r²SCAN predicts that TaNbS5 (space group P1) has an electron effective mass of 0.64 m_e.

GGA-PBEsol predicts that theta-Al<sub>2</sub>O<sub>3</sub> (space group C2/m) (-1.6% (001) biaxial strain) has a lattice constant a of 11.64 Å, a lattice constant b of 2.876 Å, a lattice constant c of 5.695 Å, a density of 3.662 g/cm³, a mean distance to the nearest neighbour of 1.785 Å and a shortest distance from O to its first shell of neighbours of 1.753 Å. Measurements on Al2O3 (C2/m) find a = 11.795, b = 2.91, c = 5.621 Å (powder, diffraction structure refinement, on the paper's own axes). Measurements on unstrained Al2O3 (θ, C2/m) find a density of 3.69 g/cm³.

r²SCAN gives orthorhombic Ru<sub>3</sub>NiRh<sub>2</sub>Al<sub>6</sub> (space group Cmmm) a formation energy of -0.9 eV/atom.

PET-OMAD-S (machine-learned potential) predicts that tetragonal Ir<sub>2</sub>Cu (space group I4/mcm) (+2% (001) biaxial strain) has a volume of 14 Å³/atom.

r²SCAN gives hexagonal Sc<sub>2</sub>H<sub>3</sub>P<sub>3</sub>O<sub>9</sub> (space group P6<sub>3</sub>/m) (-1.5% (0001) biaxial strain) a volume of 13 Å³/atom. Measurements on unstrained Sc2H3P3O9 (P63/m) find a volume of 13.52 Å³/atom (293 K, diffraction).

PET-OMat-S (machine-learned potential) predicts that cubic RuTe<sub>2</sub> (space group Pa-3) (+1% (001) biaxial strain) has a volume of 23 Å³/atom. When unstrained RuTe2 (Pa-3) is measured, the volume is 21.75 Å³/atom (diffraction).

MACE-MPA-0 (machine-learned potential) predicts that CdHgSSe (space group P3m1) has an elastic constant C44 of 11.59 GPa, a Poisson's ratio (Hill average) of 0.357, a longitudinal speed of sound in a polycrystal of 3.169 km/s, a transverse speed of sound in a polycrystal of 1.496 km/s and an elastic Debye temperature of 163.8 K.

GGA-PBEsol gives orthorhombic Ta<sub>2</sub>IrAl (space group Pmmm) (with the lattice vectors of Ta<sub>2</sub>CuAl) a mean distance to the nearest neighbour of 2.750 Å and a mean distance from the Ir site to its 12 nearest neighbours of 2.792 Å.

SevenNet-0 (machine-learned potential) predicts that orthorhombic ordered In<sub>0.2</sub>Ga<sub>0.8</sub>P (space group Imm2) (+3% uniaxial deformation along [100]) has a volume of 22 Å³/atom.

GGA-PBEsol predicts that Ru2Co3Au3 (space group P4mm) has a formation energy of 0.3 eV/atom.

GLLB-SC gives B1 RbI a calculated smallest direct gap of 7.323 eV. Measurements on it find a band gap of 6.1 eV (rocksalt).

r²SCAN predicts that a sheet of TaWMoS<sub>6</sub> has a lattice constant a of 3.251 Å, a lattice constant b of 16.88 Å, a mean distance to the nearest neighbour of 2.414 Å, a height between the outermost atoms of 3.108 Å, a shortest distance from Ta to its first shell of neighbours of 2.440 Å and a longest distance from Ta to its first shell of neighbours of 2.478 Å.

DFT-LDA gives tetragonal ordered Hf<sub>0.5</sub>Ti<sub>0.5</sub>O<sub>2</sub> (space group P-4m2) a formation energy of -3.7 eV/atom. Experimentally, HfTiO4 (orthorhombic alpha-PbO2 type, disordered, Pbcn) has a formation enthalpy of -2034 kJ/mol, or -3.513 eV/atom (powder, 298 K, oxide-melt solution calorimetry with tabulated oxide enthalpies).

r²SCAN gives SnSi4Ge5 (space group Imm2) (-2% biaxial strain in the (001) plane) a lattice constant a of 3.915 Å, a lattice constant b of 19.59 Å, a lattice constant c of 5.736 Å, a density of 4.486 g/cm³, a mean distance to the nearest neighbour of 2.397 Å and a shortest distance from Si to its first shell of neighbours of 2.370 Å.

SevenNet-l3i5+D3(BJ) (machine-learned potential) gives rhombohedral InAlO<sub>3</sub> (space group R3m) (under uniaxial strain of +1.6% in the [0001] direction, other dimensions fixed) (remark: without LO-TO splitting) a highest zone-center phonon of 618 cm-1.

GFN1-xTB (tight binding) predicts that rhombohedral ordered Sn<sub>0.375</sub>Ge<sub>0.0625</sub>Si<sub>0.5625</sub> (space group R3m) (remark: without LO-TO splitting) has a highest zone-center phonon of 454 cm-1.